Calculated properties

r2SCANh predicts that Ga3GeSbSiSe3 [P21] has an energy of formation of -0.4 eV per atom. DFT-r2SCAN predicts that tetragonal Mn4SbTe4 [I-4] has an energy of formation of -0.3 eV per atom. DFT-r2SCAN gives Y6FeSb2 [P-62m] a volume of 28 Å³ per atom. As measured, Y6FeSb2 (P-62m) has a volume of 26.85 Å³/atom (diffraction). DFT-r2SCAN predicts that monoclinic LiLu2AgMg8S12 [C2] has a shear modulus of 49 GPa and a Young's modulus of 120 GPa. HSE06+D3 gives orthorhombic BHS [Pnnm] an energy of formation of -0.4 eV per atom. DFT-r2SCAN predicts that rhombohedral LiZn3 [R32] has a resistivity at 300 K of 10 μΩ cm. DFT-PBEsol gives LaZnSi3 [I4mm] a density of 5.20 g/cm³, an energy above competing phases of 97 meV/atom and a states at Fermi level of 0.36 per eV per atom. DFT-r2SCAN predicts that Ca2Zn17 [R-3m] has a width of the hyperbolic range of photon energy of 0.00 eV, a chroma C* of 3, a lightness L* of 86, a redness a* of -2, a yellowness b* of -2 and a least plasma energy over polarisations of 4.89 eV. DFT-r2SCAN gives rhombohedral Ti2B2N [R-3m] (spin-orbit: if heavy) a phonon-limited resistivity at 300 K along the best direction in r2SCAN, with any correction for spin-orbit coupling of 13.12 μΩ cm, a ratio of the highest to the lowest resistivity by direction in r2SCAN, with any correction for spin-orbit coupling of 1.53, a phonon-limited resistivity at 77 K by Ziman's formula in r2SCAN, with any correction for spin-orbit coupling of 0.87 μΩ cm, a rise of the phonon-limited resistivity with temperature at 300 K in r2SCAN, with any correction for spin-orbit coupling of 0.474 % per K, a Drude lifetime of the electrons at 300 K of 8.6 fs and a plasma energy in r2SCAN of 5.76 eV. r2SCAN+rVV10 predicts that monoclinic Cu2ZnGeTe4 [Pc] has a net moment of 0.0 μB per atom. strained cells' stresses (r2SCAN+rVV10) gives orthorhombic Zn2SbAs [P212121] (temperature: 600, bands: hse06, carriers: electrons, doping: 19) a longitudinal modulus, as AMSET was given it of 116 GPa. DFT-r2SCAN gives monoclinic Sc6Si10O29 [C2] a shear modulus of 69 GPa and a Young's modulus of 177 GPa. DFT-r2SCAN predicts that triclinic Li4Al2Ti5Nb4O25 [P1] has a static permittivity of 32. r2SCAN+rVV10 gives a (021)-oriented surface of orthorhombic Bi2Sb [Pmma] a work function of 4.2 eV. r2SCAN+rVV10 gives CuScS2 [P3m1] a bulk modulus of 94 GPa. r2SCAN+rVV10 gives tetragonal MgZn3S4 [I-42m] (temperature: 300) a lattice thermal conductivity along c at 300 K by the Boltzmann equation in r2SCAN of 19.55 W/(m K). DFT-HSE06 gives bixbyite Al2O3 [Ia-3] an energy of formation of -3.1 eV per atom. As measured, Al2O3 (phase not stated) has a formation enthalpy of -1676 kJ/mol (298.15 K). r2SCAN+rVV10 gives tetragonal Ag2GaAlSe4 [I-4] a net moment of 0.0 μB per atom. DFT-r2SCAN gives orthorhombic K2LaMoO5 [Pnma] a largest atomic moment of 0.40 μB, a magnetisation of 0.00 T and a lead of parallel spins over the best other order of -14 meV per magnetic atom. DFT-r2SCAN gives tetragonal MnFe [P4/mmm] a density of 7.25 g/cm³, an energy above competing phases of 62 meV/atom, a cohesive energy of 3.89 eV/atom and a states at Fermi level of 0.42 per eV per atom. DFT-r2SCAN predicts that tetragonal Na6CaLaTe2 [P4/nmm] has a volume of 37 Å³ per atom. DFT-r2SCAN predicts that rhombohedral Ru3OsSi4 [R3] has a shear modulus of 110 GPa and a Young's modulus of 285 GPa. DFT-r2SCAN predicts that hexagonal ScVC2 [P63/mmc] has a computed band gap of 0.0 eV. DFT-r2SCAN gives trigonal ZnSc8Ti9N18 [P-31m] an energy of formation of -1.9 eV per atom.